[HSE] tetragonal K2Li2SeTe [P4mm] (remark: doubtful): reciprocal of the direction-averaged inverse hole effective mass = 0.732 m_e
[LAK] tetragonal Ti2Ir2NiCuAl2 [P-4m2]: calculated band gap Eg = 0.00 eV
[HSE] trigonal AsTe2 [P-3m1]: V/N = 27.3 Å³ per atom
[SevenNet-0 (machine-learned potential)] hexagonal Mn2Ge [P63/mmc], ε_biax = +1% in the (0001) plane, all other strains zero: elastic strain energy = 1.895 meV atom⁻¹, average in-plane stress (tensile positive) = 2.294 GPa
[MN15-L] D03 Mn3Si, -1.2% axial strain in the [001] direction: total magnetic moment per atom = 2.16 μB/atom
[GGA-PBEsol] tetragonal LiO [P42/mnm], -0.8% axial strain in the [100] direction (remark: without LO-TO splitting): ω_max(Γ) = 880 1/cm [measured: unstrained LiO (P63/mmc): highest zone-centre phonon 788 cm⁻¹ (powder, Raman)]
[optPBE-vdW] MgCuInTe3 [Cm] (remark: doubtful): reciprocal of the direction-averaged inverse hole effective mass = 0.211 m_e
[PET-OMat-S (machine-learned potential)] D019 WIr3: enthalpy of formation = -0.38 eV atom⁻¹